Simulation summary

r²SCAN predicts that Zr<sub>3</sub>MgC (space group Pm-3m) has a density of 5.300 g/cm³, a mean distance to the nearest neighbour of 2.489 Å, a lattice constant a of 4.597 Å and a mean distance from the Zr site to its 2 nearest neighbours of 2.298 Å.
r²SCAN predicts that BiInNb<sub>6</sub> (space group Pm-3) has a density of 9.634 g/cm³, a mean distance to the nearest neighbour of 2.742 Å, a lattice constant a of 5.336 Å, a mean distance from In to its 12 nearest neighbours of 2.984 Å and a mean distance from Bi to its 12 nearest neighbours of 2.981 Å.
r²SCAN predicts that ReTa<sub>5</sub> (space group P4/mmm) has a density of 17.38 g/cm³, a mean distance to the nearest neighbour of 2.802 Å, a lattice constant a of 3.235 Å, a lattice constant c of 9.961 Å and a mean distance from the Re site to its 8 nearest neighbours of 2.770 Å.
r²SCAN+rVV10 predicts that Cd<sub>2</sub>Sn<sub>2</sub>SeTe<sub>3</sub> (space group R3m) has a density of 6.768 g/cm³, a mean distance to the nearest neighbour of 3.005 Å, a lattice constant a of 4.333 Å, a lattice constant c of 41.83 Å and a mean distance from the Cd site to its 6 nearest neighbours of 2.998 Å.
GGA-PBEsol predicts that In<sub>6</sub>As<sub>2</sub>SeS<sub>3</sub> (space group C2) has a density of 6.282 g/cm³, a mean distance to the nearest neighbour of 2.773 Å, a lattice constant a of 6.886 Å, a lattice constant b of 11.99 Å, a lattice constant c of 6.874 Å and a β of the conventional cell of 109.2 °.
r²SCAN gives AuPtBaGe<sub>2</sub> (space group I-4m2) a density of 9.909 g/cm³, a mean distance to the nearest neighbour of 2.776 Å, a lattice constant a of 4.562 Å, a lattice constant c of 10.87 Å and a mean distance from the Au site to its 4 nearest neighbours of 2.583 Å.
r²SCAN predicts that Al<sub>4</sub>InP<sub>5</sub> (space group Imm2) has a density of 2.920 g/cm³, a mean distance to the nearest neighbour of 2.383 Å, a lattice constant a of 3.929 Å, a lattice constant b of 19.66 Å, a lattice constant c of 5.557 Å and a mean distance from the P site to its 4 nearest neighbours of 2.409 Å.
r²SCAN predicts that Ni<sub>2</sub>LuYSb<sub>2</sub> (space group P-4m2) (superlattice with 2/2 periodicity) has a density of 8.387 g/cm³, a mean distance to the nearest neighbour of 2.710 Å, a lattice constant a of 4.440 Å, a lattice constant c of 12.55 Å, a mean distance from Y to its 4 nearest neighbours of 2.732 Å and a mean distance from Lu to its 4 nearest neighbours of 2.704 Å.
r²SCAN predicts that Cu<sub>2</sub>PdCa (space group R3m) has a density of 6.085 g/cm³, a mean distance to the nearest neighbour of 2.561 Å, a lattice constant a of 4.231 Å, a lattice constant c of 14.45 Å and a mean distance from the Pd site to its 7 nearest neighbours of 2.598 Å.
r²SCAN predicts that Ti<sub>3</sub>Mg<sub>5</sub> (space group I4/mmm) has a density of 2.795 g/cm³, a mean distance to the nearest neighbour of 2.933 Å, a lattice constant a of 4.143 Å, a lattice constant c of 18.36 Å and a mean distance from the Ti site to its first shell of neighbours of 3.152 Å.
GGA-PBEsol predicts that sodium lutetium sulfide (space group R-3m) has a density of 5.140 g/cm³, a mean distance to the nearest neighbour of 2.720 Å, a lattice constant a of 3.852 Å, a lattice constant c of 19.76 Å and a mean distance from the Na site to its 6 nearest neighbours of 2.872 Å. When it is measured, a = 3.891 Å (X-ray diffraction).
HSE06+D3 gives Hf<sub>3</sub>TeSe<sub>2</sub>H<sub>3</sub>I<sub>3</sub> (space group Cm) a density of 7.858 g/cm³, a mean distance to the nearest neighbour of 2.450 Å, a lattice constant a of 6.340 Å, a lattice constant b of 10.98 Å, a lattice constant c of 7.606 Å and a β of the conventional cell of 106.0 °.
rVV10 gives At<sub>2</sub>Cl (space group C2) a density of 6.343 g/cm³, a mean distance to the nearest neighbour of 2.797 Å, a lattice constant a of 7.389 Å, a lattice constant b of 4.767 Å, a lattice constant c of 13.68 Å and a β of the conventional cell of 98.26 °.
r²SCAN gives Ti3Ir (space group Cmcm) a density of 8.954 g/cm³, a mean distance to the nearest neighbour of 2.641 Å, a lattice constant a of 6.359 Å, a lattice constant b of 8.893 Å, a lattice constant c of 4.405 Å and a mean distance from the Ir site to its 8 nearest neighbours of 2.713 Å.
r²SCAN gives InAsO4 (space group Cmmm) a density of 6.387 g/cm³, a mean distance to the nearest neighbour of 1.875 Å, a lattice constant a of 6.422 Å, a lattice constant b of 6.813 Å, a lattice constant c of 3.016 Å and a mean distance from the In site to its 6 nearest neighbours of 2.126 Å.
r²SCAN+D3(BJ) gives zirconium nitride iodide (space group P4/nmm) a density of 5.832 g/cm³, a mean distance to the nearest neighbour of 2.531 Å, a lattice constant a of 3.788 Å, a lattice constant c of 9.212 Å and a mean distance from the Zr site to its 4 nearest neighbours of 2.128 Å. When ZrNI (FeOCl type, Pmmn) is measured, the density is 5.31 g/cm³ (X-ray density, X-ray powder diffraction).
r²SCAN gives WCu2Ni (space group P4/mmm) a density of 12.24 g/cm³, a mean distance to the nearest neighbour of 2.460 Å, a lattice constant a of 3.479 Å, a lattice constant c of 4.143 Å and a mean distance from the Cu site to its 12 nearest neighbours of 2.623 Å.
r²SCAN gives InZnAgSe<sub>3</sub> (space group Cm) a density of 5.549 g/cm³, a mean distance to the nearest neighbour of 2.500 Å, a lattice constant a of 13.93 Å, a lattice constant b of 4.157 Å, a lattice constant c of 6.016 Å and a β of the conventional cell of 115.6 °.
r²SCAN gives BaClBr (space group P4/nmm) a density of 3.933 g/cm³, a mean distance to the nearest neighbour of 3.242 Å, a lattice constant a of 5.327 Å, a lattice constant c of 7.519 Å and a mean distance from the Ba site to its 8 nearest neighbours of 3.261 Å. When BaClBr (Pnma) is measured, the density is 4.5 g/cm³ (Eu-doped).
r²SCAN gives hcp gold ([11-20] axis strained uniaxially by -0.5%) a density of 18.65 g/cm³, a mean distance to the nearest neighbour of 2.871 Å, a shortest distance from Au to its first shell of neighbours of 2.871 Å and a longest distance from Au to its first shell of neighbours of 2.953 Å. In the lab, unstrained Au (Fm-3m) shows a density of 19.3 g/cm³ (pure).
r²SCAN+D3(BJ) predicts that Pt<sub>2</sub>Zr<sub>2</sub>S<sub>2</sub>Te<sub>3</sub>Se<sub>3</sub> (space group Cm) has a density of 7.277 g/cm³, a mean distance to the nearest neighbour of 2.552 Å, a lattice constant a of 12.25 Å, a lattice constant b of 7.461 Å, a lattice constant c of 8.694 Å and a β of the conventional cell of 133.8 °.
r²SCAN gives Ca3SnPb2Se6 (space group C2/m) a density of 5.654 g/cm³, a mean distance to the nearest neighbour of 3.001 Å, a lattice constant a of 13.52 Å, a lattice constant b of 6.039 Å, a lattice constant c of 8.551 Å and a β of the conventional cell of 108.4 °.
r²SCAN+D3(BJ) gives Sn<sub>3</sub>TeSe<sub>5</sub> (space group P3m1) a density of 5.940 g/cm³, a mean distance to the nearest neighbour of 2.744 Å, a lattice constant a of 3.866 Å, a lattice constant c of 18.98 Å and a mean distance from the Sn site to its 6 nearest neighbours of 2.754 Å.
r²SCAN gives Sn<sub>2</sub>Ti<sub>3</sub>Zr<sub>3</sub>P (space group P-62m) a density of 6.542 g/cm³, a mean distance to the nearest neighbour of 2.692 Å, a lattice constant a of 7.246 Å, a lattice constant c of 3.828 Å and a mean distance from the Sn site to its 9 nearest neighbours of 2.927 Å.
GGA-PBEsol predicts that Sn<sub>2</sub>PbTe<sub>3</sub> (space group P-3m1) has a density of 7.183 g/cm³, a mean distance to the nearest neighbour of 3.159 Å, a lattice constant a of 4.483 Å, a lattice constant c of 10.99 Å and a mean distance from the Te site to its 6 nearest neighbours of 3.171 Å.
HSE06 predicts that GaK<sub>2</sub>H<sub>5</sub> (space group P4/mmm) has a density of 2.040 g/cm³, a mean distance to the nearest neighbour of 2.016 Å, a lattice constant a of 5.815 Å, a lattice constant c of 3.682 Å and a mean distance from the Ga site to its 6 nearest neighbours of 1.778 Å.
r²SCAN gives AlZr<sub>2</sub>C (space group R3m) a density of 5.287 g/cm³, a mean distance to the nearest neighbour of 2.483 Å, a lattice constant a of 3.307 Å, a lattice constant c of 22.03 Å and a mean distance from the Zr site to its 3 nearest neighbours of 2.292 Å. In experiments on AlZr2C (P63/mmc), the density is 5.3 g/cm³ (theoretical density from lattice parameters).
r²SCAN gives rock salt burnt lime (space group Fm-3m) ([110] axis strained uniaxially by +1.6%) a density of 3.349 g/cm³, a mean distance to the nearest neighbour of 2.390 Å, a shortest distance from Ca to its first shell of neighbours of 2.390 Å, a longest distance from Ca to its first shell of neighbours of 2.412 Å and a mean transverse strain of -0.344 %. In experiments on unstrained CaO (Fm-3m), the density is 3.35 g/cm³ (theoretical (fully dense)).
HSE06 predicts that SnCuY<sub>3</sub>Se<sub>7</sub> (space group P6<sub>3</sub>) has a density of 5.710 g/cm³, a mean distance to the nearest neighbour of 2.547 Å, a lattice constant a of 10.19 Å, a lattice constant c of 6.474 Å and a mean distance from the Y site to its 9 nearest neighbours of 3.111 Å. Experimentally, it has a density of 5.8564 g/cm³ (hexagonal, calculated from X-ray cell) and a = 10.127, c = 6.359 Å (hexagonal).
r²SCAN gives Ga5In3As8 (space group P3m1) a density of 5.392 g/cm³, a mean distance to the nearest neighbour of 2.497 Å, a lattice constant a of 4.110 Å, a lattice constant c of 27.21 Å and a mean distance from the As site to its 4 nearest neighbours of 2.530 Å.
r²SCAN predicts that NiTiLaAs<sub>2</sub> (space group I-4m2) has a density of 6.727 g/cm³, a mean distance to the nearest neighbour of 2.623 Å, a lattice constant a of 3.921 Å, a lattice constant c of 12.70 Å and a mean distance from the La site to its 8 nearest neighbours of 3.238 Å.
GGA-PBEsol predicts that ZnFeLu<sub>2</sub>O<sub>6</sub> (space group R-3) has a density of 8.860 g/cm³, a mean distance to the nearest neighbour of 1.947 Å, a lattice constant a of 5.411 Å, a lattice constant c of 12.57 Å and a mean distance from the Lu site to its 9 nearest neighbours of 2.500 Å.